Computed values

Sr2ZrNbO6 [P4/m] by PBEsol -> energy of formation -3.16 eV per atom
Be2ZnCdO4 [Pm], -1.5% uniaxial strain along [100] by PBEsol -> lattice constant a 4.639 Å, lattice constant b 2.937 Å, lattice constant c 5.692 Å, density 5.564 g/cm³, mean distance to the nearest neighbour 1.745 Å, shortest distance from Be to its first shell of neighbours 1.574 Å
In4AlP2Sb3 [Imm2], +1% biaxial strain in the (001) plane by PBEsol -> volume 29.8 Å³ per atom
ZrHf$_3$O$_8$ [#111] by PBE0 -> calculated band gap 6.89 eV
ScAl3N4 [P3m1] by HSE06 -> calculated band gap 4.35 eV
ZrCdY$_2$O$_6$ [#14], uniaxially strained by +1.5% along [100] by PBE -> lattice constant a 9.272 Å, lattice constant b 5.353 Å, lattice constant c 5.744 Å, density 5.564 g/cm³, mean distance to the nearest neighbour 2.162 Å, shortest distance from Cd to its first shell of neighbours 2.218 Å
YGa$_4$InN$_6$ [#156], biaxial ε$_∥$ = -0.5%, (0001) plane by PET-OMat-S (machine-learned potential) -> volume 13.4 Å³ per atom
AlNi$_2$ [#164], biaxial ε$_∥$ = +1%, (11$\bar{2}$0) plane by LDA -> calculated band gap 0.00 eV
MoNbV$_2$O$_8$ [#6] by PBEsol -> density of states within about 0.4 eV of the Fermi level 0.528 states/eV per atom, spin polarisation near the Fermi level 45.28 %, largest spin moment on one atom 1.187 μB
Te$_3$SeO$_{12}$ [#83] by PBE+D3 -> calculated band gap 0.00 eV
Hf$_2$S$_2$SeTe [#156], biaxial ε$_∥$ = +2.4%, (0001) plane by PBE+D3(BJ) -> volume 24.6 Å³ per atom
V$_2$H [#141], biaxial ε$_∥$ = -2%, (001) plane by r2SCAN -> volume 9.3 Å³ per atom
SnSiGe$_8$C$_2$ [#8], biaxial ε$_∥$ = -1.6%, (010) plane by PBE+D3(BJ) -> density of states within about 0.4 eV of the Fermi level 0.098 states/eV per atom
hexagonal VWS4 [P-6m2] by PBE+D3(BJ) -> density 5.924 g/cm³, mean distance to the nearest neighbour 2.376 Å, lattice constant a 3.149 Å, lattice constant c 11.85 Å, mean distance from the V site to its 6 nearest neighbours 2.347 Å
Zn$_2$SeTe [#156] by revPBE -> hole mass (harmonic mean over directions) 0.211 m_e
Ni$_3$SrBaF$_{10}$ [#12] by r2SCAN -> net moment 0.00 μB per atom
PbB$_2$GeO$_6$ [#148] by SevenNet-0 (machine-learned potential) -> volume 11.4 Å³ per atom
NbB$_2$ [#194], P = 8 GPa by RPBE -> calculated band gap 0.00 eV [experiment: NbB2 (AlB2 type, P6/mmm) at ambient pressure: band gap = 0 eV (a metal, no gap)]
Mg$_4$GeSiO$_8$ [#156], under uniaxial strain of +1.6% in the [0001] direction, other dimensions fixed by r2SCAN -> hole mass (harmonic mean over directions) 4.103 m_e, energy relative to the unstrained cell 2.706 meV/atom, uniaxial stress, positive in tension 5.533 GPa
NbN [#109] by mBJ -> calculated band gap 0.42 eV [experiment: NbN (phase not stated): band gap = 0 eV (a metal, no gap)]
ZnSO$_4$ [#62], uniaxially strained by -1.6% along [010] by PBEsol (remark: doubtful: the cell may not be fully relaxed) -> calculated smallest direct gap 4.076 eV
W2SSe3 [Pmn21], +5.4% shear strain between [100] and [010] by HSE06@PBE -> calculated smallest direct gap 1.677 eV
SrHfO2 [R3m] by r2SCAN -> density 6.671 g/cm³, lattice constant a 3.612 Å
corundum-type V$_2$O$_3$ [#167], under uniaxial strain of +3% in the [0001] direction, other dimensions fixed by PBE -> calculated band gap 0.00 eV [experiment: unstrained V2O3 (C2/c): band gap = 0.6 eV (at an unstated temperature)]
TaAlBa$_2$O$_6$ [#123], biaxial ε$_∥$ = -1%, (100) plane by PBEsol -> energy relative to the unstrained cell 3.035 meV/atom, mean in-plane stress, positive in tension -3.532 GPa
CdAg [#221] by r2SCAN -> density of states within about 0.2 eV of the Fermi level 0.245 states/eV per atom, mean Fermi velocity 15.10 10⁵ m/s, shear modulus (Hill average) 20.55 GPa, Young's modulus (Hill average) 57.20 GPa, elastic constant C11 93.00 GPa, elastic constant C12 85.93 GPa
FeCs$_2$As$_2$O$_7$ [#9] by PBE+U -> lattice constant a 7.879 Å, lattice constant b 13.79 Å, lattice constant c 10.50 Å, β of the conventional cell 111.1 °
HgCdSSe [#156], biaxial ε$_∥$ = -2%, (0001) plane by Stillinger-Weber (force field) -> energy relative to the unstrained cell 7.826 meV/atom, mean in-plane stress, positive in tension -2.429 GPa
Ga$_2$Zn$_4$O$_7$ [#194] by PBEsol -> lattice constant a 3.197 Å, lattice constant c 32.88 Å, density 5.855 g/cm³, mean distance to the nearest neighbour 1.954 Å
ScIn$_3$N$_4$ [#7], in the unit cell of In$_3$AlN$_4$ by LDA -> mean electron mass 0.20 electron masses
AlAuOSe [#160] by optB88-vdW+U -> density of states within about 0.2 eV of the Fermi level 0.283 states/eV per atom, mean Fermi velocity 8.408 10⁵ m/s
Sc$_2$Ge$_2$Se$_5$, two-dimensional structure, both in-plane lattice constants changed by +2% by LDA (remark: doubtful) -> hole mass (harmonic mean over directions) 0.433 m_e